Calculated properties

metallic silver (space group No. 229) | r2SCAN meta-GGA | V/N 17.4 A^3/atom [experiment: Ag (Fm-3m): volume 17.06 Å³/atom (diffraction)]
rutile titanium(IV) oxide, (110)-oriented surface, 9.7 Å thin film | DFT (PBE) (remark: doubtful: it includes the strain energy of another functional's geometry) | surface energy per unit area 0.69 J/m^2 [experiment: TiO2 (rutile, P42/mnm): mean surface energy 2.2 J/m² (surface enthalpy)]
LiMnAs (space group No. 129), (100)-oriented surface, 9.6 Å thin film | DFT (PBEsol) (remark: not the ground state) | magnetic moment 0.73 μB/atom
Y3Sc5N8 (space group No. 25), neutral nitrogen-site vacancy (V_N) (site 1 of 6), 32-atom supercell | DFT (PBEsol) | theoretical energy of the lowest unoccupied state relative to the highest occupied state 0.000 eV
Co2PdNi (space group No. 47), (110)-oriented surface, 6.2 Å thin film | r2SCAN meta-GGA (remark: doubtful: it includes the strain energy of another functional's geometry) | surface energy per unit area 1.79 J/m^2
InGaSSe, isolated sheet | optB86b-vdW (remark: doubtful) | ionisation energy 5.97 eV
2H-WSSe (space group No. 186), isolated sheet, 3L | rev-vdW-DF2 (remark: doubtful) | CBM depth below vacuum 3.56 eV
AgAlCl4 (space group C2/m), sheet, 4 layers | rev-vdW-DF2 | ionisation energy 6.65 eV